Simulation summary

## Ba<sub>2</sub>BiTaO<sub>6</sub> (Pmm2, No. 25)
PBEsol results
remark: without LO-TO splitting
highest-frequency Γ mode without LO–TO splitting: 775 cm^-1

## matlockite (PbFCl) (P4/nmm, No. 129)
r2SCAN results
remark: without LO-TO splitting
highest-frequency Γ mode without LO–TO splitting: 293 cm^-1

## TaMo (Cmmm)
PET-OMat-S (machine-learned potential) results
remark: without LO-TO splitting
highest-frequency Γ mode without LO–TO splitting: 207 cm^-1

## wurtzite gallium nitride, under biaxial strain of +1.5% in the (0001) plane, other dimensions fixed
PBE results
remark: without LO-TO splitting
highest-frequency Γ mode without LO–TO splitting: 637 cm^-1
expt.: unstrained GaN (P63mc): highest zone-centre phonon = 692 cm⁻¹ (300 K, inelastic x-ray scattering)

## h-ScN (P63/mmc)
PET-OMat-S (machine-learned potential) results
remark: without LO-TO splitting
highest-frequency Γ mode without LO–TO splitting: 492 cm^-1
expt.: ScN (Fm-3m): highest zone-centre phonon = 340.7 cm⁻¹ (film, spectroscopic ellipsometry)

## erniggliite (Tl<sub>2</sub>As<sub>2</sub>SnS<sub>6</sub>)
PBEsol results
remark: without LO-TO splitting
highest-frequency Γ mode without LO–TO splitting: 384 cm^-1

## rock-salt ZrN (Fm-3m), at 7.5 GPa
PBEsol results
remark: without LO-TO splitting
highest-frequency Γ mode without LO–TO splitting: 526 cm^-1

## α-quartz silica
PET-MAD-S 1.6 (machine-learned potential) results
remark: without LO-TO splitting
highest-frequency Γ mode without LO–TO splitting: 1113 cm^-1
expt.: highest zone-centre phonon = 1157 cm⁻¹ (1.5 K, infrared reflectivity fit)

## YAg<sub>2</sub> (I4/mmm, No. 139), sheared by +2.25% between the [110] and [001] axes
PBE results
remark: without LO-TO splitting
highest-frequency Γ mode without LO–TO splitting: 164 cm^-1

## Li4AgCuAs2 (R3m)
PET-OMat-S (machine-learned potential) results
remark: without LO-TO splitting
highest-frequency Γ mode without LO–TO splitting: 406 cm^-1

## La<sub>2</sub>FeCoSi<sub>2</sub> (P-4m2, No. 115)
PBE results
remark: without LO-TO splitting
highest-frequency Γ mode without LO–TO splitting: 367 cm^-1

## 3C-silicon carbide, -1.2% axial strain in the [001] direction
RPBE results
remark: without LO-TO splitting
highest-frequency Γ mode without LO–TO splitting: 774 cm^-1
expt.: unstrained SiC (3C (zinc blende), F-43m): highest zone-centre phonon = 797.5 cm⁻¹ (292 K, FTIR reflectance)

## cubic silver(I) oxide, ε<sub>biax</sub> = +0.8% in the (110) plane
MACE-MPA-0+D3(BJ) (machine-learned potential) results
remark: without LO-TO splitting
highest-frequency Γ mode without LO–TO splitting: 522 cm^-1
expt.: unstrained Ag2O (Pn-3m): highest zone-centre phonon = 540 cm⁻¹ (powder, 300 K, far-infrared absorption)

## Ta<sub>3</sub>NbC<sub>4</sub> (Pm-3m, No. 221)
PBE results
remark: without LO-TO splitting
highest-frequency Γ mode without LO–TO splitting: 598 cm^-1

## L10 PdPt
PBE results
remark: without LO-TO splitting
highest-frequency Γ mode without LO–TO splitting: 200 cm^-1

## HfTiN2 (P4/mmm), +1.6% uniaxial strain along [110]
PBEsol results
remark: without LO-TO splitting
highest-frequency Γ mode without LO–TO splitting: 585 cm^-1